When As₂MoP₂W in Cm (+2.25% (010) biaxial strain) is calculated with r²SCAN, the cell parameter a is 11.76 Å, the unit-cell parameter b is 3.172 Å, the cell length c is 5.261 Å, the mass per unit volume is 8.319 g/cm3, the average nearest-neighbor distance is 2.380 Å and the minimum first-shell distance around As is 2.324 Å.
When Cd₂Mg₂SeTe₃ in Amm2 is calculated with r²SCAN, the cell parameter a is 4.523 Å, the unit-cell parameter b is 9.061 Å, the cell length c is 12.73 Å, the mass per unit volume is 4.678 g/cm3 and the average nearest-neighbor distance is 2.713 Å.
We ran r²SCAN on Ca₃HfO₇Ti in I4mm and found that its cell parameter a is 3.972 Å, its cell length c is 19.76 Å, its mass per unit volume is 4.885 g/cm3, its average nearest-neighbor distance is 2.071 Å, its minimum first-shell distance around Ca is 2.203 Å and its maximum distance from Ca to its first-shell neighbors is 2.919 Å.
We ran r²SCAN on SrMgSn2Se4 in Cmmm (+1.5% biaxial strain in the (100) plane) and found that its cell parameter a is 8.342 Å, its unit-cell parameter b is 12.08 Å, its cell length c is 4.274 Å, its mass per unit volume is 5.130 g/cm3, its average nearest-neighbor distance is 2.928 Å and its minimum first-shell distance around Sn is 2.990 Å.
When Hf₂N₅NbTi₂ in R-3m is calculated with r²SCAN, the cell parameter a is 3.116 Å, the cell length c is 37.96 Å, the mass per unit volume is 9.608 g/cm3, the average nearest-neighbor distance is 2.184 Å, the minimum first-shell distance around N is 2.131 Å and the maximum distance from N to its first-shell neighbors is 2.251 Å.
We ran r²SCAN on Co₆Ge₃Si in Cm (-3.6% [001] uniaxial strain) and found that its cell parameter a is 11.66 Å, its unit-cell parameter b is 3.868 Å, its cell length c is 6.390 Å, its mass per unit volume is 8.284 g/cm3, its average nearest-neighbor distance is 2.260 Å and its minimum first-shell distance around Si is 2.208 Å.
When C4HClN2S2 in P21/c (at 1 GPa) is calculated with r2SCAN+D3(BJ), the cell parameter a is 7.401 Å, the unit-cell parameter b is 10.83 Å, the cell length c is 7.705 Å, the mass per unit volume is 1.964 g/cm3, the average nearest-neighbor distance is 1.350 Å and the minimum first-shell distance around C is 1.082 Å.
We ran r²SCAN on HfSi₄Ti₃ in Pmmm (-1% [100] uniaxial strain) and found that its cell parameter a is 3.659 Å, its unit-cell parameter b is 4.321 Å, its cell length c is 7.658 Å, its mass per unit volume is 5.957 g/cm3, its average nearest-neighbor distance is 2.630 Å and its minimum first-shell distance around Si is 2.601 Å.
We ran HSE06 on Cu₂O₂Sr in I4₁/amd and found that its cell parameter a is 5.502 Å, its cell length c is 9.833 Å, its mass per unit volume is 5.505 g/cm3, its average nearest-neighbor distance is 1.968 Å, its minimum first-shell distance around Sr is 2.456 Å and its maximum distance from Sr to its first-shell neighbors is 2.751 Å. Measurements on it find a = 5.48, c = 9.82 Å and a density of 5.51 g/cm³ (single crystal, direct density measurement).
When AuCu₂Li in I-4m2 (+0.8% (110) biaxial strain) is calculated with r²SCAN, the cell parameter a is 3.755 Å, the cell length c is 7.531 Å, the mass per unit volume is 10.35 g/cm3, the average nearest-neighbor distance is 2.637 Å, the minimum first-shell distance around Au is 2.637 Å and the maximum distance from Au to its first-shell neighbors is 2.674 Å.
When FeGa₅ in I4/mcm is calculated with r²SCAN, the cell parameter a is 6.346 Å, the cell length c is 9.513 Å, the mass per unit volume is 7.012 g/cm3 and the average nearest-neighbor distance is 2.528 Å.
We ran PBEsol on Al₂CuO₄ spinel (-0.5% [111] uniaxial strain) and found that its cell parameter a is 8.079 Å, its mass per unit volume is 4.572 g/cm3, its average nearest-neighbor distance is 1.916 Å, its minimum first-shell distance around O is 1.910 Å, its maximum distance from O to its first-shell neighbors is 1.948 Å and its mean ε_trans is 0.163 %. When unstrained Al2CuO4 (Fd-3m) is measured, the density is 4.532 g/cm³ (293 K). When unstrained Al2CuO4 (partly inverse spinel, Fd-3m) is measured, a = 8.086 Å (inversion parameter 0.20).
We ran PBEsol on Mn₂Sn in P-62m (spin polarization neglected) and found that its cell parameter a is 7.174 Å, its cell length c is 2.776 Å, its mass per unit volume is 9.201 g/cm3 and its average nearest-neighbor distance is 2.534 Å.
When Ag₁₂AuCu in Cmmm (+1% [100] uniaxial strain) is calculated with r²SCAN, the cell parameter a is 4.111 Å, the unit-cell parameter b is 28.42 Å, the cell length c is 4.064 Å, the mass per unit volume is 10.88 g/cm3, the average nearest-neighbor distance is 2.857 Å and the minimum first-shell distance around Au is 2.816 Å.
We ran r²SCAN on MoO₆W in P4mm and found that its cell parameter a is 5.296 Å, its cell length c is 4.013 Å, its mass per unit volume is 5.545 g/cm3, its average nearest-neighbor distance is 1.811 Å, its minimum first-shell distance around Mo is 1.707 Å and its maximum distance from Mo to its first-shell neighbors is 1.893 Å.
When CaGa₇MgSr in P-4m2 is calculated with r²SCAN, the cell parameter a is 4.344 Å, the cell length c is 22.02 Å, the mass per unit volume is 5.116 g/cm3 and the average nearest-neighbor distance is 2.711 Å.
When Co₃Ir₃Mo₂ in Pm (+1% [100] uniaxial strain) is calculated with r²SCAN, the cell parameter a is 5.393 Å, the unit-cell parameter b is 4.261 Å, the cell length c is 5.346 Å, the mass per unit volume is 14.78 g/cm3, the average nearest-neighbor distance is 2.591 Å and the minimum first-shell distance around Ir is 2.580 Å.
We ran r²SCAN on La₂Ni₃ in Cmce (+2% [001] uniaxial strain) and found that its cell parameter a is 4.954 Å, its unit-cell parameter b is 9.434 Å, its cell length c is 8.120 Å, its mass per unit volume is 7.945 g/cm3, its average nearest-neighbor distance is 2.648 Å and its minimum first-shell distance around Ni is 2.477 Å. In the lab, La2Ni3 (Cmce) shows a = 5.114, b = 9.732, c = 7.907 Å (diffraction, on the paper's own axes).
When FeGaI6 in Cm (at 1 GPa) is calculated with HSE06+D3, the cell parameter a is 13.19 Å, the unit-cell parameter b is 7.997 Å, the cell length c is 7.342 Å, the mass per unit volume is 4.510 g/cm3, the average nearest-neighbor distance is 2.517 Å and the minimum first-shell distance around Ga is 2.484 Å.
We ran r²SCAN on CoLaZn₃ in Pm-3m (at 5 GPa) and found that its cell parameter a is 4.504 Å, its mass per unit volume is 7.160 g/cm3, its average nearest-neighbor distance is 2.439 Å, its minimum first-shell distance around Zn is 2.252 Å, its maximum distance from Zn to its first-shell neighbors is 2.252 Å and its dilatation ΔV/V is -5.408 %.
We ran r²SCAN on NbPd₂ in Immm (+2% [100] uniaxial strain) and found that its cell parameter a is 2.888 Å, its unit-cell parameter b is 3.868 Å, its cell length c is 8.421 Å, its mass per unit volume is 10.79 g/cm3, its average nearest-neighbor distance is 2.789 Å and its minimum first-shell distance around Pd is 2.789 Å.
We ran PBEsol on Co₄MnTe₆ in R-3 (-1% (0001) biaxial strain) (remark: not the ground state) and found that its cell parameter a is 6.639 Å, its cell length c is 15.92 Å, its mass per unit volume is 8.658 g/cm3, its average nearest-neighbor distance is 2.544 Å, its minimum first-shell distance around Te is 2.533 Å and its maximum distance from Te to its first-shell neighbors is 2.637 Å.
When 1T-TaS2 in P-3m1 is calculated with r2SCAN+D3(BJ), the cell parameter a is 3.364 Å, the cell length c is 5.922 Å, the mass per unit volume is 7.013 g/cm3, the average nearest-neighbor distance is 2.465 Å, the minimum first-shell distance around S is 2.465 Å and the maximum distance from S to its first-shell neighbors is 2.465 Å. Experimentally, it has a = 3.36, c = 5.9 Å (1T, 298 K, powder X-ray diffraction) and a density of 7.1 g/cm³ (1s, pycnometry).
We ran r²SCAN on Zr3Ti3GaBi2 in P-62m (+1.6% biaxial strain in the (0001) plane) and found that its cell parameter a is 7.464 Å, its cell length c is 3.944 Å, its mass per unit volume is 7.897 g/cm3, its average nearest-neighbor distance is 2.778 Å, its minimum first-shell distance around Bi is 2.967 Å and its maximum distance from Bi to its first-shell neighbors is 3.040 Å.
We ran r²SCAN on In₂Nb₃Zn in P4/mmm (at 9 GPa) and found that its cell parameter a is 2.877 Å, its cell length c is 12.50 Å, its mass per unit volume is 9.211 g/cm3, its average nearest-neighbor distance is 2.808 Å, its minimum first-shell distance around Zn is 2.739 Å and its maximum distance from Zn to its first-shell neighbors is 2.877 Å.
We ran r²SCAN on O₄TaTi in I-4m2 (+0.8% (001) biaxial strain) and found that its cell parameter a is 3.942 Å, its cell length c is 9.746 Å, its mass per unit volume is 6.421 g/cm3, its average nearest-neighbor distance is 1.995 Å, its minimum first-shell distance around Ta is 1.978 Å and its maximum distance from Ta to its first-shell neighbors is 2.005 Å.
When Ge₂PbSSe₂ in P3m1 is calculated with PBEsol, the cell parameter a is 3.985 Å, the cell length c is 19.96 Å, the mass per unit volume is 6.563 g/cm3 and the average nearest-neighbor distance is 2.754 Å.
When AgAlTe₂ in I-42d (at 4.5 GPa) is calculated with HSE06, the cell parameter a is 6.220 Å, the cell length c is 11.74 Å, the mass per unit volume is 5.705 g/cm3, the average nearest-neighbor distance is 2.608 Å, the minimum first-shell distance around Al is 2.571 Å and the maximum distance from Al to its first-shell neighbors is 2.571 Å. Experiment gives AgAlTe2 (chalcopyrite, I-42d) at ambient pressure a = 6.29, c = 11.83 Å.
We ran r²SCAN on C₂SSeY₄ in R3m and found that its cell parameter a is 3.709 Å, its cell length c is 79.49 Å, its mass per unit volume is 5.162 g/cm3 and its average nearest-neighbor distance is 2.618 Å.
We ran r²SCAN on L12 Ir₃Sc (at 2 GPa) and found that its cell parameter a is 3.909 Å, its mass per unit volume is 17.29 g/cm3, its average nearest-neighbor distance is 2.764 Å and its average distance from the Sc site to its 12 nearest neighbors is 2.764 Å.
When CPbZr₃ in Cmcm (+0.8% (010) biaxial strain) is calculated with r²SCAN, the cell parameter a is 3.482 Å, the unit-cell parameter b is 12.19 Å, the cell length c is 9.254 Å, the mass per unit volume is 8.338 g/cm3, the average nearest-neighbor distance is 2.468 Å and the minimum first-shell distance around C is 2.304 Å.
When Au₅Zn₃ in P4/mmm is calculated with r²SCAN, the cell parameter a is 3.238 Å, the cell length c is 12.30 Å, the mass per unit volume is 15.21 g/cm3, the average nearest-neighbor distance is 2.695 Å, the minimum first-shell distance around Au is 2.676 Å and the maximum distance from Au to its first-shell neighbors is 3.241 Å.